Simulation summary

Formula  Space group  System  experiment  Method  Result
Sc2GeSb2Te7  P-3m1  -1% biaxial strain in the (0001) plane  -  r2SCAN+rVV10  lattice parameter a 4.158 Å; cell length c 24.36 Å; crystallographic density Dx 5.915 g/cm³; average nearest-neighbor distance 2.937 Å; minimum distance from Te to its nearest neighbors 2.836 Å; distance from Te to its farthest first-shell neighbor 3.145 Å
trigonal MgCdZnO3  P3m1  -  -  DFT-r2SCAN  lattice parameter a 3.317 Å; cell length c 8.348 Å; crystallographic density Dx 5.220 g/cm³; average nearest-neighbor distance 1.997 Å; minimum distance from Cd to its nearest neighbors 2.165 Å; distance from Cd to its farthest first-shell neighbor 2.203 Å
Ti4N3  Cmmm  -1.5% uniaxial strain along [010]  -  DFT-r2SCAN  lattice parameter a 6.001 Å; unit-cell edge length b 8.279 Å; cell length c 3.007 Å; crystallographic density Dx 5.191 g/cm³; average nearest-neighbor distance 2.061 Å; minimum distance from Ti to its nearest neighbors 2.048 Å
MgHg3Te4  P-4m2  -  -  DFT-r2SCAN  lattice parameter a 4.642 Å; cell length c 13.01 Å; crystallographic density Dx 6.730 g/cm³; average nearest-neighbor distance 2.826 Å
AsP3O4F4  P1  -  -  r2SCAN+D3(BJ)  lattice parameter a 5.258 Å; unit-cell edge length b 6.392 Å; cell length c 6.617 Å; crystallographic density Dx 2.689 g/cm³; average nearest-neighbor distance 1.631 Å
trigonal HfPt3S8  P-3m1  -  -  r2SCAN+rVV10  lattice parameter a 3.567 Å; cell length c 21.33 Å; crystallographic density Dx 7.207 g/cm³; average nearest-neighbor distance 2.426 Å
alpha-Li3BN2  -  at 10 GPa  Li3BN2 (P42/mnm) at ambient pressure: a = 4.644, c = 5.259 Å (single crystal, 295 K, single-crystal X-ray diffraction); Li3BN2 (α, tetragonal, P42212) at ambient pressure: density = 1.75 g/cm³ (experimental density)  DFT-PBEsol  lattice parameter a 4.531 Å; cell length c 4.795 Å; crystallographic density Dx 2.013 g/cm³; average nearest-neighbor distance 1.651 Å; minimum distance from B to its nearest neighbors 1.333 Å; distance from B to its farthest first-shell neighbor 1.333 Å
monoclinic InSe  C2/m  -  InSe (phase not stated): density = 5.55 g/cm³  r2SCAN+D3(BJ)  lattice parameter a 17.37 Å; unit-cell edge length b 4.014 Å; cell length c 10.27 Å; crystallographic density Dx 5.479 g/cm³; average nearest-neighbor distance 2.651 Å; angle β between the conventional lattice vectors a and c 100.1 °
monoclinic BiAs3S6  P21/m  -  -  r2SCAN+D3(BJ)  lattice parameter a 11.28 Å; unit-cell edge length b 3.681 Å; cell length c 11.50 Å; crystallographic density Dx 4.596 g/cm³; average nearest-neighbor distance 2.408 Å; angle β between the conventional lattice vectors a and c 108.8 °
Hf2VMo2  R-3m  +3.6% uniaxial strain along [11-20]  -  DFT-r2SCAN  lattice parameter a 4.622 Å; cell length c 13.87 Å; crystallographic density Dx 11.36 g/cm³; average nearest-neighbor distance 2.667 Å; minimum distance from V to its nearest neighbors 2.760 Å; distance from V to its farthest first-shell neighbor 3.202 Å
Mg5ZnO6  P4/mmm  at 3 GPa  -  DFT-r2SCAN  lattice parameter a 2.961 Å; cell length c 12.56 Å; crystallographic density Dx 4.266 g/cm³; average nearest-neighbor distance 2.083 Å; minimum distance from Zn to its nearest neighbors 2.094 Å; distance from Zn to its farthest first-shell neighbor 2.128 Å
rhombohedral Ca4Ga2Al  R-3m  -  -  DFT-r2SCAN  lattice parameter a 5.156 Å; cell length c 25.33 Å; crystallographic density Dx 2.791 g/cm³; average nearest-neighbor distance 3.146 Å
TiMoCu  P4/nmm  -  -  DFT-r2SCAN  lattice parameter a 3.136 Å; cell length c 8.829 Å; crystallographic density Dx 7.931 g/cm³; average nearest-neighbor distance 2.623 Å; minimum distance from Ti to its nearest neighbors 2.631 Å; distance from Ti to its farthest first-shell neighbor 2.739 Å
tetragonal MgIn2GeN4  I-42m  -  -  DFT-HSE06  lattice parameter a 4.831 Å; cell length c 9.264 Å; crystallographic density Dx 5.878 g/cm³; average nearest-neighbor distance 1.972 Å; minimum distance from Ge to its nearest neighbors 1.875 Å; distance from Ge to its farthest first-shell neighbor 1.875 Å
tetragonal Ti4RuPd  P4/mmm  -  -  DFT-r2SCAN  lattice parameter a 3.079 Å; cell length c 9.810 Å; crystallographic density Dx 7.125 g/cm³; average nearest-neighbor distance 2.689 Å; minimum distance from Ru to its nearest neighbors 2.653 Å; distance from Ru to its farthest first-shell neighbor 2.653 Å
NbCrCo  Imma  at 3 GPa  -  DFT-r2SCAN  lattice parameter a 4.648 Å; unit-cell edge length b 4.897 Å; cell length c 6.789 Å; crystallographic density Dx 8.763 g/cm³; average nearest-neighbor distance 2.491 Å; minimum distance from Cr to its nearest neighbors 2.324 Å